Benchmark for KYbO2 (R-3m)

Lattice constant a. Calculations give 3.372 Å with DFT-HSE06. Experiment gives 3.39 Å (α-NaFeO2 type), 3.4 Å (tabulated as the in-plane octahedron edge) and 3.397 Å (10 K, synchrotron powder X-ray diffraction).

Density. Calculations give 6.656 g/cm³ with DFT-HSE06 and 6.59 g/cm³ with DFT-r2SCAN. Experiment gives 6.61 g/cm³ (α-NaFeO2 type, X-ray density) and 6.54 g/cm³ (α-NaFeO2 type, powder, directly measured, not X-ray density).

Lattice constant c. Calculations give 18.55 Å with DFT-HSE06. Measurements give 18.453 Å (10 K, synchrotron powder X-ray diffraction), 18.49 Å (α-NaFeO2 type, X-ray powder diffraction) and 18.4 Å (α-NaFeO2 type).

Net moment. Calculations give 0.25 μB/atom with DFT-r2SCAN. Measurements give 0.3675 μB (saturation moment per atom, powder, 0.54 K, pulsed-field magnetization).